Computed values

compound & symmetry & case & functional & remark & result & measured \\
\hline
ordered Zr0.5Ti0.5Si2 & F222, no. 22 & Nb-for-Zr substitution, substituted fraction x = 1/6 & PET-OMAD-S (machine-learned potential) & - & energy of substitution -0.3 eV & - \\
B2 RuSi & - & - & DFT-PBE & - & atomic volume 13 Å³/atom & - \\
LiBaPdH3 & P6_3/mmc, no. 194 & - & DFT-PBEsol & - & atomic volume 14 Å³/atom & - \\
ordered CsYHgSe1.5S1.5 & Cm, no. 8 & - & vdW-DF-cx & - & atomic volume 29 Å³/atom & - \\
Hf3S5Se & P3m1, no. 156 & Sb-for-S substitution (site 5 of 5), substituted fraction x = 1/20 & PBE+D3(BJ) & - & energy of substitution 3.3 eV & - \\
LiYAlSi2 & Imm2 & (100) surface, 6.0 Å film & DFT-PBEsol & - & density of states within about 0.2 eV of the Fermi energy 0.534 states/eV per atom & - \\
2H-WTe2 & P6_3/mmc, no. 194 & - & HSE06@PBE & - & calculated energy gap 1.2 eV & WTe2 (6-layer polytype, Pmn21): band gap = 0.03 eV (film, doped, 2 layers, 10 K, ARPES) \\
SnSSe & P3m1, no. 156 & P-for-S substitution (site 1 of 2), substituted fraction x = 1/8 & hybrid DFT (HSE06) & doubtful: the step to a band edge, which was taken from another method's bands, may not hold here & calculated ε(lowest unoccupied) − ε(highest occupied) 0.000 eV & - \\
fcc Co & - & (001) surface plane, film 5.2 angstroms in thickness & revPBE & - & net magnetization 1.8 Bohr magnetons per atom & - \\
GaAlPAs & P3m1 & - & DFT (r2SCAN) & - & a 3.927 angstrom; lattice parameter c 12.92 angstrom & - \\
Sn3Ge5 & R3m & neutral F interstitial, 32-atom cell & DFT-PBE & - & density of states within about 0.4 eV of the Fermi energy 0.115 states/eV per atom & - \\
NbBi & I4_1md, no. 109 & (110) surface plane, film 5.5 angstroms in thickness & AM05 & doubtful: it includes the strain energy of another functional's geometry & E_surf 0.4 J m⁻² & - \\
Sr2TiMnO6 & P4/mmm & - & DFT-PBEsol & - & highest spin magnetic moment among all atomic sites 2.577 μB & - \\
In2NAs & R3m, no. 160 & - & r2SCAN+D3(BJ) & - & density of states within about 0.4 eV of the Fermi energy 0.159 states/eV per atom & - \\
AgLiSe & F-43m & - & revTPSS & - & atomic volume 20 Å³/atom & - \\
ordered Sn0.4Ge0.6Se0.2Te0.8 & Cm, no. 8 & (010) surface plane, film 6.3 angstroms in thickness & DFT-PBE & doubtful: the k-mesh, or the interpolation on it, may be too coarse & E_vac − E_VBM 4.5 eV & - \\